Task: estimate the HSE06+D3(BJ) result for C2H4N2S2 in P21/c.
Answer: calculated energy band gap 3.09 eV

Task: estimate the DFT-r2SCAN result for HfSnPtS6 in P3m1.
Answer: calculated energy band gap 1.03 eV

Task: estimate the r²SCAN+D3(BJ) result for Zn2SnGeS6 in R3.
Answer: calculated energy band gap 1.41 eV

Q: What does revM06 give for Cd2OSe in I-42d?
A: The calculated energy band gap is 2.26 eV.

Task: estimate the evGW@r²SCAN result for Hf3Pb2CaO9 in Cmmm (at 4.5 GPa).
Answer: calculated energy band gap 3.93 eV

Q: What does vdW-DF-cx give for C4H4N8 in P21/c?
A: The calculated energy band gap is 2.41 eV.

Task: estimate the r²SCANh result for Sn2RbCsO3 in R-3m (+1.2% shear strain between [1-100] and [0001]).
Answer: calculated energy band gap 1.91 eV

Task: estimate the MS2 result for PdHfSc2 in P4/mmm.
Answer: calculated energy band gap 0.00 eV

Q: What does DFT-PBEsol give for Ir6CrTi in P4/mmm?
A: The calculated energy band gap is 0.00 eV.

Task: estimate the r²SCAN+D3(BJ) result for C4I2F6Te in C2/c.
Answer: calculated energy band gap 2.45 eV

Task: estimate the DFT-PBEsol result for Cu4LiPt7 in Pmm2 (on the lattice of Ni7LiCu4).
Answer: calculated energy band gap 0.00 eV

Task: estimate the SCAN result for ZnAg2SiO4 in I-4.
Answer: calculated energy band gap 0.78 eV

Task: estimate the HSE12s result for NiAg2Cu2Ir2 in P1 (P1 order with 68% unlike pairs).
Answer: calculated energy band gap 0.00 eV

Task: estimate the TPSS result for TiTe2 in P63mc.
Answer: calculated energy band gap 0.00 eV
In experiments on TiTe2 (P-3m1), the band gap is 0 eV (metallic, no gap).

Q: What does HSE12s give for NbTa4CrB6 in P2/m?
A: The calculated energy band gap is 0.00 eV.

Task: estimate the DFT-HSE06 result for WO3 in Pm-3m.
Answer: calculated energy band gap 1.69 eV
As measured, WO3 (P21/c) has a band gap of 2.7 eV.